Calculated properties

Q: What does DFT-r2SCAN give for rhombohedral Sb (R-3m) (remark: doubtful)?
A: The electronic density of states near the Fermi level (within about 0.4 eV) is 0.134 states/eV per atom.

Q: What does DFT-PBE give for Zr2Al3C4 (P63/mmc) (+2% biaxial strain in the (11-20) plane)?
A: The electronic density of states near the Fermi level (within about 0.4 eV) is 0.116 states/eV per atom, the E_strain is 11.72 meV per atom and the average in-plane normal stress (+ tensile, − compressive) is 7.614 GPa.

Q: What does DFT (LDA) give for CuAl2-type chromium diantimonide (I4/mcm, no. 140) (magnetic moments reversed on every other (100) plane)?
A: The electronic density of states near the Fermi level (within about 0.4 eV) is 0.801 states/eV per atom and the maximum site-projected spin moment is 1.893 Bohr magnetons.
As measured, CrSb2 (marcasite, Pnnm) has an ordered moment of 1.94 μB (for Cr, neutron diffraction).

Q: What does DFT (LDA) give for Sn2SrCaNb4O12 (I4/mmm)?
A: The electronic density of states near the Fermi level (within about 0.4 eV) is 0.299 states/eV per atom.